First-principles data

trigonal AuCuAl in P3m1 (same cell size and shape as AuCuZn) was studied in HSEsol, where its density of states within about 0.2 eV of the Fermi level equals 0.190 states/eV per atom and its mean Fermi velocity equals 12.33 10⁵ m/s.
trigonal Ba₂SrIn₂ in P-3m1 was studied in AM05, where its density of states within about 0.2 eV of the Fermi level equals 0.740 states/eV per atom.
Within optB86b-vdW, tetragonal LaY₄Au in P4/mmm is found to have a density of states within about 0.2 eV of the Fermi level of 1.501 states/eV per atom.
Within WC, tetragonal SrMnGe in P4/nmm (ε_[001] = -2%, uniaxial) is found to have a density of states within about 0.2 eV of the Fermi level of 0.690 states/eV per atom, a spin polarisation near the Fermi level of -29.86 % and a largest spin moment on one atom of 2.204 μB. Measurements on unstrained SrMnGe (P4/nmm) find an ordered moment of 3.29 μB (powder, for Mn, neutron diffraction).
tetragonal Pt₄BP in P4/mmm was studied in HSE06, where its density of states within about 0.2 eV of the Fermi level equals 0.198 states/eV per atom.
Within optB88-vdW, orthorhombic BaPdAs₂ in Cmcm is found to have a density of states within about 0.2 eV of the Fermi level of 0.319 states/eV per atom.
Within HSE12+SOC, orthorhombic TiMoNi in Fmmm is found to have a density of states within about 0.2 eV of the Fermi level of 0.633 states/eV per atom.
LiNbO3-type NiPbO₃ was studied in HSE06 (remark: doubtful: the cells may be in different spin or electronic states, so their differences needn't come from the stated change), where its density of states within about 0.2 eV of the Fermi level equals 0.339 states/eV per atom.
Within r2SCAN+rVV10, PbSi2Ge3 in Imm2 is found to have a density of states within about 0.2 eV of the Fermi level of 0.037 states/eV per atom.
Within TM, C15 ZrCo₂ (ε_[001] = +0.8%, uniaxial) is found to have a density of states within about 0.2 eV of the Fermi level of 1.264 states/eV per atom, an energy relative to the unstrained cell of 0.585 meV/atom and a uniaxial stress, positive in tension of 1.746 GPa.
orthorhombic ordered W₀.₅Mo₀.₅Ru in Cmmm (same cell size and shape as WMoPt₂) was studied in HSE06, where its density of states within about 0.2 eV of the Fermi level equals 0.948 states/eV per atom and its mean Fermi velocity equals 5.021 10⁵ m/s.
Within BLYP, orthorhombic SrCu₂O₃ in Cmmm is found to have a density of states within about 0.2 eV of the Fermi level of 0.333 states/eV per atom.
Within PBEsol, orthorhombic VNi in Cmmm (same cell size and shape as VRh) is found to have a density of states within about 0.2 eV of the Fermi level of 1.654 states/eV per atom and a mean Fermi velocity of 1.764 10⁵ m/s.
orthorhombic YLaSi₂ in Amm2 was studied in r2SCAN, where its density of states within about 0.2 eV of the Fermi level equals 0.668 states/eV per atom, its mean Fermi velocity equals 3.213 10⁵ m/s, its Drude plasma energy (mean over directions) equals 3.160 eV and its resistivity times mean free path, ρλ (mean over directions) equals 20.01 10⁻¹⁶ Ω m².
Within r2SCAN, TiNbMoP3 in R3 is found to have a density of states within about 0.2 eV of the Fermi level of 0.175 states/eV per atom.
Cu3SbS4 in P-43m was studied in SCAN, where its density of states within about 0.2 eV of the Fermi level equals 0.242 states/eV per atom.